DFT results

compound	symmetry	case	experimental value	theory	calculated energy gap [eV]
γ-Si$_{3}$N$_{4}$	-	on the r2SCAN structure	band gap 4.8 eV (cubic spinel, powder, soft X-ray absorption and emission spectroscopy)	DD-RSH-CAM	5.39
C1b MnNiSb	-	-	band gap 0 eV (C1_b half-Heusler, metallic, no gap)	HSE06, corrected for spin-orbit coupling	0.00
stannite-type Cu$_{2}$CdSnSe$_{4}$	-	-	band gap 0.94 eV (stannite, direct)	r²SCANh	0.56
bixbyite Y$_{2}$O$_{3}$	-	-	band gap 5.6 eV (cubic)	r²SCANh	5.48
cubic perovskite CsCaCl3	Pm-3m	on the r2SCAN+rVV10 structure	-	DD-RSH-CAM with spin-orbit coupling	8.92
CsCl-type CsAu	Pm-3m, cubic	-	band gap 2.5 eV	HSEsol	1.05
CdP$_{4}$	P2$_{1}$/c, monoclinic	-	band gap 1.0 eV (monoclinic)	B3LYP	1.78
β-CdP$_{2}$	P4$_{3}$2$_{1}$2, tetragonal	on the r2SCAN structure	band gap 2.06 eV (single crystal, 300 K)	HSE06, changed by as much as spin-orbit coupling changes the semilocal one	2.13
filled skutterudite CeFe4P12	Im-3	on the r2SCAN structure	optical gap 0.23 eV (filled skutterudite, optical)	HSE06 hybrid DFT	1.15
chalcopyrite CdGeP$_{2}$	-	on the r2SCAN structure	band gap 1.8 eV (0 K)	G₀W₀@r²SCAN	1.70
eulytite (Bi$_{4}$Si$_{3}$O$_{12}$)	-	-	optical gap 4.35 eV (single crystal, transmission cut-off wavelength)	PBE0	6.11
orthorhombic Sb$_{2}$S$_{3}$	-	on the r2SCAN+rVV10 structure	band gap 1.7 eV (antimonite)	mBJ	1.66
K$_{2}$AgIn$_{3}$Se$_{6}$	C2/c, monoclinic	on the r2SCAN+rVV10 structure	-	HSE06 with spin-orbit coupling	1.99
alpha-Sb$_{2}$Te$_{3}$	-	-	band gap 0.3 eV (tetradymite, 298 K)	vdW-DF-cx	0.00
ThOS	P4/nmm	-	band gap 2.22 eV (single crystal, single-crystal optical absorption)	rVV10	1.22
claudetite I (As$_{2}$O$_{3}$)	-	on the r2SCAN+rVV10 structure	band gap 4.0 eV (monoclinic)	mTASK	5.41
Na$_{2}$Ga$_{2}$GeS$_{6}$	Fdd2, orthorhombic	-	band gap 3.29 eV (orthorhombic)	PBE0	4.57
ZrSiO$_{4}$	I4$_{1}$/amd, tetragonal	on the r2SCAN structure	band gap 6.5 eV (body-centred tetragonal, approximate experimental value)	r²SCAN with spin-orbit coupling	5.24
Sn$_{2}$Ta$_{2}$O$_{7}$	Fd-3m, cubic	on the r2SCAN structure	-	r²SCAN0	3.14
BaSn2S5	Pccn	on the r2SCAN+rVV10 structure	BaSn2S5 (orthorhombic): band gap 2.35 eV (single crystal, approximate value)	r²SCAN+rVV10's gap plus its shift to 300 K, by r²SCAN's harmonic phonons, and in part a learned potential's expansion of a structure that it relaxed and DFT didn't	1.59
pyrite-type MnTe2	Pa-3	-	-	HSE06, corrected for spin-orbit coupling	0.76
BaHgS2	Pmc21	on the r2SCAN+rVV10 structure	-	an optimally tuned hybrid with spin-orbit coupling	2.35
alpha-Al$_{2}$O$_{3}$	-	-	band gap 8.8 eV (α (sapphire))	vdW-DF3-opt2	6.10
orthorhombic CaCl$_{2}$	Pnnm, orthorhombic	-	band gap 10.5 eV (single crystal, XPS and quantum yield)	B3LYP	7.05
demicheleite-(Br) (BiSBr)	Pnma	on the r2SCAN+rVV10 structure	optical gap 1.96 eV (optical absorption)	G₀W₀@r²SCAN, plus r²SCAN's shift by spin-orbit coupling	2.26
EuMg$_{2}$Sb$_{2}$	P-3m1, trigonal	on the r2SCAN+rVV10 structure	-	CAM-B3LYP	3.52
K$_{4}$Nb$_{2}$S$_{11}$	Pca2$_{1}$, orthorhombic	-	-	vdW-DF2	1.39
Ba$_{2}$ZnV$_{2}$O$_{8}$	P2$_{1}$/c, monoclinic	-	-	vdW-DF3-opt2	3.42
Cd2SnO4	Pbam	on the r2SCAN structure	-	QSGW with the vertex	3.03
rock-salt SrTe	Fm-3m, cubic	on the r2SCAN+rVV10 structure	smallest direct gap 3.6 eV (optical spectroscopy)	PBE0	3.10
cotunnite-type BaBr$_{2}$	-	-	-	HSEsol	5.28
MgIn2S4	Imma	-	-	HSE06 hybrid DFT	2.01